With PBEsol, we obtain for Cr3Ir13 in Amm2 (remark: doubtful) a net magnetization of 0.04 Bohr magnetons per atom.
With HSE06, we obtain for Pb3STe2 in Immm (-1.5% biaxial strain in the (010) plane) a calculated direct band gap of 0.876 eV, a strain-induced change in total energy of 6.208 meV atom⁻¹ and a half-trace of the in-plane stress tensor (compression negative) of -2.139 GPa.
With HSE06, we obtain for Sc3GaAl2N6 in Cm (under uniaxial strain of +1.6% in the [001] direction) a calculated direct band gap of 3.882 eV.
With r2SCAN, we obtain for sigma-phase Ta2Al ((110) biaxial strain, ε = +1.2%) a strain along the (110) plane normal of -0.809 %.
Calculations on BaSeP2O8 in C2/m (-1.5% biaxial strain in the (001) plane) with DD-r2SCANH yield a calculated E_gap of 5.38 eV.
Calculations on V6C3P in R3 with vdW-DF-C09 (remark: doubtful: it includes the strain energy of another functional's geometry) yield a heat of formation of -0.51 eV atom⁻¹.
With HSE06+D3(BJ), we obtain for Nb5Se2 in I4/mmm a volume of 17.1 Å³ per atom.
Calculations on Pb3In4O9 in R32 with PBEsol yield an effective mass of electrons of 0.63 m_0.
Calculations on Hf4NiPd7Al4 in P-43m with MACE-MPA-0 (machine-learned potential) yield a B0 of 145 GPa.
With DD-PBE0, we obtain for ordered Ba1.5Sr0.5PbO4 in Amm2 a calculated direct band gap of 2.917 eV.
Calculations on Cu2ZnO4 in Fd-3m with PBEsol (remark: doubtful: the run may have ended in a false, metastable or unconverged electronic or spin state) yield a heat of formation of -0.71 eV atom⁻¹.
Calculations on Ga3AlBSb5 in R3m with HSE06 yield a volume of 26.8 Å³ per atom.
With LDA+U, we obtain for VPO5 in C2/c a calculated E_gap of 1.37 eV.
With r2SCAN, we obtain for Ce2FeGe4 in Amm2 (under uniaxial strain of -1% in the [100] direction) a net magnetization of 0.30 Bohr magnetons per atom.
With LDA, we obtain for SrGeS3 in Pm-3m a Poisson's ratio from the Hill-averaged bulk and shear moduli of 0.299, a vL (polycrystal) of 5.431 km s⁻¹, a transverse elastic wave velocity in the polycrystal of 2.906 km s⁻¹ and a θD^el of 350.9 K.
With MN15, we obtain for Ag2GeS3 in Cc ((001) biaxial strain, ε = -3%) a calculated direct band gap of 3.066 eV. In experiments on unstrained Ag2GeS3 (Cmc21), the smallest direct gap is 2.13 eV (powder, UV-vis diffuse reflectance).
With vdW-DF-cx, we obtain for WTi2S2Te4 in P3m1 a calculated E_gap of 0.00 eV.
Calculations on Ta2CoIrSi2 in P-4m2 with mBJ (remark: doubtful) yield a hole eff. mass (directional harmonic avg.) of 0.531 m_0.
With MVS, we obtain for Fr2AsOF5 in I4mm (under uniaxial strain of -2.4% in the [110] direction, other dimensions fixed) (remark: doubtful) a hole eff. mass (directional harmonic avg.) of 3.124 m_0.
With SevenNet-l3i5 (machine-learned potential), we obtain for Mn6CoNi3 in P4mm a lowest zone-center optical phonon frequency (negative if imaginary) of 67.12 cm-1.
Calculations on HfZr4Zn5 in P4/mmm (-1.6% uniaxial strain along [100]) with OFR2 yield a calculated E_gap of 0.00 eV.
Calculations on Ca4Co3Ir3Pb2 in R-3m ((0001) biaxial strain, ε = +2%) with r2SCAN yield a net magnetization of 0.39 Bohr magnetons per atom.
With r2SCAN, we obtain for VFeCoAg in Pmmm (remark: doubtful: it relaxed to a cell whose proportions differ from the given one's by over 8%) a volume of 13.6 Å³ per atom.
With PBEsol, we obtain for Sc2GaSb in Cmcm a lowest zone-center optical phonon frequency (negative if imaginary) of 49.61 cm-1.
With DD-RSH-CAM, we obtain for CsKTeF6 in P312 (under +3.6% shear between [0001] and [11-20]) a calculated direct band gap of 8.498 eV and a 50th-percentile optical transition energy of 15.90 eV.
Calculations on NiSi in C2/m (cell parameters taken from NiGe) with r2SCAN yield a DOS near EF (about ±0.2 eV) of 0.370 states/eV per atom.
Calculations on Nb5Ru in Cmmm with r2SCAN yield a longest center-to-vertex distance in the Nb coordination polyhedron of 3.341 Å.
Calculations on K2LiBi in Cmcm with WC yield an effective mass of electrons of 0.09 m_0.
With rVV10, we obtain for C3I3As3 in R-3c (at 3 gigapascals) an effective mass of electrons of 0.53 m_0.
Calculations on TaPtSe2Te2 in P-3m1 with HSE06 yield a DOS near EF (about ±0.2 eV) of 0.323 states/eV per atom.
With sX-LDA, we obtain for stibnite Sb2S3 (under uniaxial strain of -1.5% in the [001] direction) a calculated direct band gap of 1.546 eV. In experiments on unstrained Sb2S3 (Pnma), the smallest direct gap is 1.72 eV (single crystal, direct, optical absorption).
With PBEsol, we obtain for PNi2GaO6 in R3 a lowest zone-center optical phonon frequency (negative if imaginary) of 159.3 cm-1.